Calculated properties

SnAgY2 (space group Fm-3m, no. 225) / PBEsol (remark: without LO-TO splitting) / highest-frequency Γ mode without LO–TO splitting: 155 cm^-1
Y2OS2 (space group Cmc21, no. 36) / optPBE-vdW / atomic volume: 19.8 Å³ per atom [expt.: Y2OS2 (P21/c): volume = 19.20 Å³/atom (293 K, diffraction)]
SnIn2Sb (space group R3m, no. 160) / MACE-MPA-0 (machine-learned potential) / lowest ω_opt(Γ) (< 0 if imaginary): 51.84 cm^-1
Cu9Au2Al (space group P-3m1, no. 164) / HSE06 / mean density of states in a window of roughly ±0.4 eV centred on EF: 0.246 states/eV per atom / highest Gamma-point phonon wavenumber of the calculated cell: 271.9 cm^-1 / formation energy referenced to the Pm-3m phases of AuCu3 and AlCu3: 17.86 meV atom⁻¹
AuAg (space group P-3m1) / r²SCAN / electron-phonon resistivity at 300 K: 3.1 μΩ·cm
half-Heusler NiZrGe / PET-OMat-S (machine-learned potential) / lowest ω_opt(Γ) (< 0 if imaginary): 209.5 cm^-1 / average lattice thermal conductivity at room temperature: 18.29 W/(m K) / average lattice thermal conductivity of the isotopically pure crystal at room temperature: 21.10 W/(m K)
NbWTa2C2 (space group Pm, no. 6) / LAK / mean density of states in a window of roughly ±0.2 eV centred on EF: 0.361 states/eV per atom
SnPt2Ca (space group P4/mmm, no. 123) / r²SCAN / formation energy: -0.69 eV per atom
Na2SiTeO6 (space group R3, no. 146) / PBEsol / static k value: 7.9
ilmenite-type zinc metatitanate / GW (G0W0 from r²SCAN) / theoretical direct band gap: 5.005 eV [expt.: band gap = 3.06 eV]
silver hexafluoroantimonate(V) (AgSbF6) (space group R-3, no. 148), 12 GPa / r²SCAN / atomic volume: 12.1 Å³ per atom [expt.: AgSbF6 (Ia-3) at ambient pressure: volume = 14.70 Å³/atom (diffraction)]
karrooite (MgTi2O5) (space group Cmcm) / rigid-ion Morse (force field) (remark: without LO-TO splitting) / highest-frequency Γ mode without LO–TO splitting: 857 cm^-1 [expt.: highest zone-centre phonon = 784 cm⁻¹ (at room temperature, by Raman spectroscopy, on a powder)]
Pd3CaSr2Si6 (space group C2/m, no. 12) / optB86b-vdW / mean density of states in a window of roughly ±0.4 eV centred on EF: 0.300 states/eV per atom
NbAgNa2O4 (space group I-42m, no. 121) / r²SCAN / density: 4.065 g/cm3 / mean nearest-neighbour (NN) spacing: 2.024 Å / lattice parameter a: 5.033 Å / c-axis lattice parameter: 10.02 Å / mean distance d_avg of the 8 nearest atoms from the Ag site: 2.947 Å
Al3CuP2Se2 (space group P-4m2, no. 115) / PBEsol / electron effective mass m*: 0.40 m_e
Cs2PuCl6 (space group P-3m1), +0.8% biaxial strain in the (11-20) plane / PBEsol / magnetic moment: 0.44 μ_B/atom
Hf2C (space group R-3m) / HSE06 / mean density of states in a window of roughly ±0.2 eV centred on EF: 0.486 states/eV per atom / mean carrier speed at the Fermi energy: 4.669 10⁵ m/s
Al3GaB2Sb6 (space group P3m1, no. 156) / r²SCAN / lowest ω_opt(Γ) (< 0 if imaginary): 35.15 cm^-1
PbK2Se2 (space group P-3m1, no. 164) / TASK / electron effective mass m*: 0.50 m_e
Sc2La3P4As (space group Immm, no. 71) / r²SCAN / average distance between Sc and its 6 nearest neighbours: 2.860 Å
magnesium telluride (MgTe) (space group P3m1, no. 156) / r²SCAN / theoretical direct band gap: 3.112 eV [expt.: MgTe (F-43m): band gap = 3.6 eV]
CuAg2SiTe4 (space group I-42m, no. 121) / HSE06 / mean density of states in a window of roughly ±0.2 eV centred on EF: 0.431 states/eV per atom
ZrSi5C6 (space group R3, no. 146) / MS1 / theoretical direct band gap: 2.334 eV
BaMgPt2O6 (space group Amm2) / r²SCAN (remark: without LO-TO splitting) / highest-frequency Γ mode without LO–TO splitting: 716 cm^-1